Formula; Symmetry; Case; Functional; Cell volume per atom [Å3/atom]; lab value
tetragonal CaPd₅Si; P4/mmm; -; PBEsol; 15.9; -
D019 WCo3; P63/mmc; -; CHGNet 0.3.0 (machine-learned potential); 11.6; volume 11.69 Å³/atom (diffraction)
tetragonal AgIn₄AlTe₈; P4̄2m; -; optB88-vdW; 36.0; -
monoclinic Ga₃GeCN₃; Pm; under 4.5 GPa; r2SCAN+D3(BJ)-ATM; 11.2; -
tetragonal AgPN₂; I4̄2d; -; TM; 11.0; -
Pb8SSe3Te4; R-3m; -; PET-MAD-S 1.6 (machine-learned potential); 32.0; -
cubic Mg₆HfO₈; Fm3̄m; -; r²SCAN; 10.5; -
NbW2S4Te2; Cm; -; BEEF-vdW; 22.2; -
tetragonal TiMo₃; P4/mmm; -; r²SCAN; 15.7; -
tetragonal LiBSiS₄; I4̄; -; SevenNet-l3i5 (machine-learned potential); 18.6; -
tetragonal Zr₃Rh₂Cu; P4/mmm; -; OFR2; 17.2; -
tetragonal ZrTaTi₂Ge₂; P4mm; -; r²SCAN; 17.1; -